First-principles data

nickel was studied in DFT (PBE), where its total magnetic moment per atom equals 0.62 μB/atom. Measurements on it find a saturation moment per atom of 0.6 μB (fcc). Ruddlesden-Popper strontium orthotitanate (-0.75% (100) biaxial strain) was studied in PET-MAD-S 1.6+D3(BJ) (machine-learned potential) (remark: without LO-TO splitting), where its top zone-centre optical mode equals 583 cm-1. In experiments on unstrained Sr2TiO4 (I4/mmm), the highest zone-centre phonon is 578 cm⁻¹ (powder, Raman).